| Crystal | Space group | expt. | Functional | Remark | Unit-cell parameter a [angstrom] | Crystal density [g/cm³] | Average distance from each atom to its closest neighbor [angstrom] |
|---|---|---|---|---|---|---|---|
| Mn3Al | Fm-3m | Mn3Al (Fm-3m): a = 5.79 Å (film, 50 nm, X-ray diffraction) | DFT (PBE) | not the ground state | 5.712 | 6.837 | 2.473 |